Calculated properties

Crystal & Space group & System & Method & Remark & Result & observed \\
\hline
Al$_2$PAs & P3m1, No. 156 & pressurized to 1 GPa & mTASK & - & calculated minimum vertical band gap 3.757 eV & - \\
Hf$_2$HgI$_2$Br$_2$ & C2/m, No. 12 & - & DFT-HSE06 & doubtful: it relaxed to a cell whose proportions differ from the given one's by over 8% & calculated minimum vertical band gap 1.377 eV; hole effective mass (harmonic mean over directions) 1.032 m₀ & - \\
Cs$_3$Au$_2$Cl & Immm, No. 71 & - & DD-r2SCANH & - & calculated minimum vertical band gap 4.301 eV & - \\
NaInI$_4$ & I$\bar{4}$, No. 82 & - & DFT-PBEsol & doubtful: it relaxed to a cell whose proportions differ from the given one's by over 8% & calculated minimum vertical band gap 2.663 eV & - \\
Cu2CdSiSeTe3 & Cm & - & r2SCAN+SOC & - & calculated minimum vertical band gap 0.557 eV & - \\
InGa2AlAs4 & P-42m & - & DD-r2SCANH & - & calculated minimum vertical band gap 1.373 eV & - \\
Cu$_3$TaS$_3$Se & R3m, No. 160 & at the lattice parameters of Cu$_3$VS$_3$Se & GW (G0W0@r2SCAN) & - & calculated minimum vertical band gap 2.886 eV & - \\
K$_2$Ga$_2$GeO$_6$ & C2/m, No. 12 & pressurized to 9 GPa & PBEsol+D3(BJ) & - & calculated minimum vertical band gap 4.067 eV & - \\
Sr3Sc2O6 & I4/mmm & +2.4% biaxial strain in the (001) plane & DFT (LDA) & - & calculated minimum vertical band gap 2.609 eV & - \\
delafossite CuGaO$_2$ & R$\bar{3}$m, No. 166 & pressurized to 10 GPa & DFT-HSE06 & - & calculated minimum vertical band gap 3.928 eV & CuGaO2 (Pna21): optical gap 1.47 eV (at an unstated temperature, by diffuse reflectance, on a powder) \\
MgNaAgSnS$_4$ & I$\bar{4}$, No. 82 & under uniaxial strain of +2.4% in the [001] direction & LDA (VWN) & - & calculated minimum vertical band gap 1.309 eV & - \\
Al2 Ga1 In1 N4 & R$\bar{3}$m & at 20 GPa & DD-RSH-CAM & - & calculated minimum vertical band gap 5.121 eV & - \\
AgBi3O6 & P2/m & - & AM05 & - & calculated minimum vertical band gap 0.756 eV & - \\
Ba$_2$TlSbO$_6$ & I4/m, No. 87 & pressurized to 4 GPa & TASK & - & calculated minimum vertical band gap 1.550 eV & - \\
LiBaP & P6$_3$/mmc, No. 194 & - & SOGGA11-X & - & calculated minimum vertical band gap 3.234 eV & - \\
FrAu3S2 & P-3m1 & on the lattice of FrAg3S2 & DD-RSH-CAM+SOC & - & calculated minimum vertical band gap 3.097 eV & - \\